Computed values

Sn5S7 in P-3m1, #164, biaxial ε∥ = -0.8%, (0001) plane
functional: r2SCAN+rVV10
lattice strain perpendicular to the (0001) planes: 0.871 %

Nb2TaAu2 in I4/mmm, #139
functional: DFT (PBEsol)
bulk modulus K: 202 GPa

CoAg2AuIn2 in P-4m2, #115
functional: DFT-LDA
calculated E_gap: 0.0 eV

C3H3BrN2O3 in P21/m, -0.5% biaxial strain in the (001) plane
functional: r2SCAN+rVV10
mean atomic volume: 11 Å³ per atom

AgAl3P2Se2 in P-4m2, #115, in the AgAl3As2Se2 lattice
functional: HSE06 hybrid DFT
calculated smallest valence-to-conduction band gap at the same k-point: 2.312 eV

SrF2 in P4/nmm, #129
functional: r2SCAN meta-GGA
calculated smallest valence-to-conduction band gap at the same k-point: 7.462 eV

C6Br8O4 in P-1, #2, pressure: 3 GPa
functional: DFT-LDA
remark: doubtful
harmonic average of the effective mass of holes over crystal directions: 1.398 m₀

PbCrF6 in I4/m, #87
functional: r2SCAN meta-GGA
theoretical density: 4.310 g/cm3
⟨dNN⟩: 1.896 angstrom
unit cell dimension a: 5.816 angstrom
unit-cell parameter c: 8.503 angstrom
mean distance d_avg of the 6 nearest atoms from the Cr site: 1.828 angstrom

NiAs-type BaO in P63/mmc, -3% biaxial strain in the (10-10) plane
functional: r2SCAN+D4
effective mass of electrons: 0.57 m₀
measured: unstrained BaO (phase not stated): electron mass = 0.86 m_e (500 to 700 K, polaron, Hall mobility)

RuNiCu5Al in Pmm2, #25, pressure: 4 GPa
functional: r2SCAN meta-GGA
d_max from Al to its first coordination shell: 2.598 angstrom
volumetric change: -2.093 %

NbO2 in C2/m
functional: MACE-MPA-0 (machine-learned potential)
mean atomic volume: 14 Å³ per atom
measured: NbO2 (I41/a): volume = 11.69 Å³/atom (diffraction)

CsRbMg2SbP in P-3m1, #164
functional: r2SCAN meta-GGA
E_form: -0.6 eV/atom

AuInS2 in P42/m, #84, biaxial ε∥ = +0.5%, (001) plane
functional: LAK
effective mass of electrons: 1.26 m₀

ZrSn3Se6Te2 in P3m1, #156
functional: r2SCAN+rVV10
E_form: -0.6 eV/atom

HfZr2N in Immm, #71
functional: r2SCAN meta-GGA
calculated E_gap: 0.0 eV

Mn7Pd9 in I4/mmm, #139, pressure: 6 GPa
functional: r2SCAN meta-GGA
remark: not the ground state
average DOS within approximately ±0.4 eV of the Fermi level: 0.311 states/eV per atom
spin polarization near EF: -20.03 %
largest atomic spin magnetic moment: 4.152 Bohr magnetons